DFT results

ordered In₀.₈Al₀.₂P₀.₄Sb₀.₆ (space group C2, no. 5) / DFT-PBEsol (remark: doubtful: the gap is so narrow that the bands may be inverted) / harmonic mean of the directional hole effective masses 0.052 m₀
AgCuIn₂Se₂Te₂ (space group C2, no. 5), point defect Bi_{Te}, 1 in 8 / optB86b-vdW (remark: doubtful) / M_tot per cell 0.358 μ_B / maximum local spin moment 0.101 μ_B
W₃SiO₈ (space group Immm, no. 71) / PET-OMAD-S (machine-learned potential) / bulk elastic modulus 288 GPa
ScRhAu2 (space group I4/mmm), Hf substituting for Sc, 1 in 9 / hybrid DFT (HSE06) / substitutional energy -0.08 eV
Nb₄SiBi₂, (100) thin film, about 10 Å thick (on the ordered crystal's own axes), with Ta for the outermost Nb / SOGGA / calculated electronic band gap 0.00 eV
Fe₁₁Si(010) slab (space group Cmmm, no. 65), 5.9 Å film / DFT-PBEsol / mean nearest-neighbor separation 2.397 Å / slab thickness between the outermost nuclei 3.993 Å / minimum interatomic distance 2.375 Å
Fe4ZnGaC2 (space group P-6m2), neutral Fe-on-Zn antisite, 32-atom cell, from the pure elements / MACE-MPA-0 (machine-learned potential) / formation energy 0.79 eV
α-molybdic oxide, point defect Ge_{O} (site 1 of 3), 8.33% Ge / optPBE-vdW (remark: doubtful) / calculated largest gap near E_F 1.272 eV; vs experimental value: undoped MoO3 (orthorhombic alpha-MoO3, Pnma): band gap = 3.2 eV
SrPtIn, (001) film, about 14 Å thick (on the ordered crystal's own axes), with Cu for the outermost Pt / DFT-PBEsol / E_vac − E_F 3.44 eV
high-temperature tetragonal niobium oxide phosphate, vanadium atom occupying a niobium lattice site, 1 in 4 / DFT (r2SCAN) / lattice constant a 6.351 Å / c-axis length 4.129 Å / average distance from the impurity site to the 5 nearest atoms 1.836 Å / relative change in volume per atom -1.456 %
anti-CdI2-type dititanium oxide (space group P3̄m1, no. 164), point defect Re_{Ti}, 1 in 18 / GFN1-xTB (tight binding) / D(E) averaged from about 0.4 eV below to about 0.4 eV above E_F 2.531 states/eV per atom
Mg₄NiCu₂ (space group R3̄m, no. 166), point defect Fe_{Ni}, 1 in 4 / DFT (r2SCAN) / D(E) averaged from about 0.4 eV below to about 0.4 eV above E_F 0.383 states/eV per atom / spin polarisation near the Fermi level -7.00 % / M_tot per cell 2.557 μ_B / maximum local spin moment 3.050 μ_B
HgZn₅Se₂Te₄ (space group P3, no. 143) / MACE-MPA-0+D3(BJ) (machine-learned potential) / formation energy per atom -0.40 eV per atom
CsGaCl₃(010) slab (space group P1̄, no. 2), 19.9 Å film / DFT (r2SCAN) / E_vac − E_VBM 6.14 eV
La₂Pd₂Cu(100) slab (space group Immm, no. 71), 9.1 Å film / DFT-PBEsol / mean nearest-neighbor separation 2.699 Å / slab thickness between the outermost nuclei 6.955 Å / minimum interatomic distance 2.547 Å
orthorhombic antiperovskite Sr₃SiO, point defect Ge_{Si}, 1 in 8 / PET-OMat-S (machine-learned potential) / substitutional energy -0.52 eV
MgSc₃Fe₂(101) slab (space group P4/mmm, no. 123), 11.9 Å film / hybrid DFT (HSE06) (remark: doubtful: it includes the strain energy of another functional's geometry) / surface energy 0.19 J/m^2
WGa₄ (space group Im3̄m, no. 229), point defect V_{Ga}×, 40-atom cell / DFT (r2SCAN) / average outward breathing displacement of the defect's nearest neighbours -0.019 Å / maximum host-atom displacement 0.040 Å
Nb8W (space group I4/mmm), (110) surface, 6.9 Å film / PET-OMAD-S (machine-learned potential) / surface energy 2.16 J/m^2
BaLaAgS3 (space group C2/m), neutral Ba-on-La antisite, 36-atom cell / MS1 / calculated largest gap near E_F 1.455 eV / calculated energy gap between occupied and unoccupied states 0.000 eV
BaIrNiAs₂(100) slab (space group I4̄m2, no. 119), 10.0 Å film / hybrid DFT (HSE06) / E_vac − E_F 3.49 eV
Pb₃Sn₂STe₄(112̄0) slab (space group R3m, no. 160), 8.9 Å film / DFT (r2SCAN) / mean nearest-neighbor separation 2.916 Å / slab thickness between the outermost nuclei 7.154 Å / minimum interatomic distance 2.634 Å
Li₂BaAs₂ (space group I4/mmm, no. 139), point defect Mg_{Li}, 1 in 18 / TASK / maximum local spin moment 0.026 μ_B
Sc₂Pt₈As (space group P4/mmm, no. 123), point defect P_{As}, 1 in 4 / DFT (r2SCAN) / substitutional energy -0.60 eV
Ga₃Al₄N₇ (space group Cm, no. 8), point defect Si_{Ga} (site 3 of 3), 1 in 6 / DFT (r2SCAN) / substitutional energy 0.66 eV
AgCd₃PS₆ (space group Cc, no. 9) / DFT (r2SCAN) / lattice constant a 12.37 Å / b 7.167 Å / c-axis length 12.38 Å
HfTiCu (space group P4/nmm), (001) surface, 10.6 Å film / r²SCAN+D3(BJ)-ATM / D(E) averaged from about 0.2 eV below to about 0.2 eV above E_F 1.229 states/eV per atom
Y₂MnGa₃ (space group P6₃/mmc, no. 194) / MACE-MPA-0 (machine-learned potential) / formation energy per atom -0.50 eV per atom
Pt₂GaSi (space group P2₁/m, no. 11), point defect Ga_{Si}×, 32-atom cell, from the pure elements / PET-MAD-S 1.6 (machine-learned potential) / formation energy 0.01 eV
Ba₂SrNBi (space group P4/mmm, no. 123), point defect V_{Sr}×, 30-atom cell / HSEsol (remark: doubtful) / M_tot per cell 2 μ_B
CaBiSbO₆ (space group P312, no. 149) / mTASK / harmonic mean of the directional hole effective masses 3.997 m₀
La₂Ag₃Zn₄In (space group P4̄m2, no. 115), point defect V_{Ag}× (4-fold site), 30-atom cell, from the pure elements / r²SCAN+D4+SOC (remark: doubtful: it includes the strain energy of another functional's geometry) / formation energy 1.12 eV